Computed values

| compound | space group | case | functional | remark | volume [Å3/atom] | observed |
|---|---|---|---|---|---|---|
| rock-salt BaTe | - | - | DFT (LDA) | - | 40.6 | volume = 42.62 Å³/atom (diffraction) |
| rock-salt LaS | Fm-3m | - | DFT-PBEsol | - | 24.5 | volume = 24.24 Å³/atom (diffraction) |
| CrTaCN | Pmm2, orthorhombic | at a pressure of 4 GPa | DFT-PBE | doubtful | 9.6 | - |
| FeMnBi2O6 | R3, rhombohedral | - | SevenNet-l3i5 (machine-learned potential) | - | 13.0 | - |
| NiAs-type CrSb | P63/mmc | - | DFT (LDA) | - | 19.0 | volume = 19.88 Å³/atom (diffraction) |
| PbFe2HfO6 | R32 | - | DFT-PBEsol | - | 10.8 | - |
| SnPbCs2Br6 | P4/mmm, tetragonal | biaxially strained by +1.2% in the (110) plane | DFT-PBE | - | 42.9 | - |
| AuInS2 | P3m1 | - | PBE+D3(BJ) | - | 24.6 | - |
| cubic BaF2 | Fm-3m | - | rev-vdW-DF2 | - | 20.1 | volume = 19.86 Å³/atom (diffraction) |
| SnInLi2 | Fm-3m, cubic | at a pressure of 2 GPa | DFT (LDA) | - | 17.6 | - |
| In3Al4P3As4 | R3m | -1.6% uniaxial strain along [0001] | PET-OMat-S (machine-learned potential) | - | 24.5 | - |
| Nb2VGeSi5 | I4mm, tetragonal | at a pressure of 9 GPa | DFT (LDA) | - | 13.4 | - |
| monoclinic HfO2 | P21/c, monoclinic | - | revPBE | - | 11.9 | volume = 11.53 Å³/atom (diffraction) |
| Mo3WSe8 | Pmm2, orthorhombic | biaxially strained by -2.4% in the (010) plane | GFN1-xTB (tight binding) | doubtful: it relaxed to a cell whose proportions differ from the given one's by over 8% | 18.9 | - |
| Ta2ScLaO8 | Cm, monoclinic | +1.5% uniaxial deformation along [001] | SevenNet-0 (machine-learned potential) | - | 14.0 | - |
| Mg3Si2GeAs6 | P31m, trigonal | - | DFT-PBEsol | - | 24.3 | - |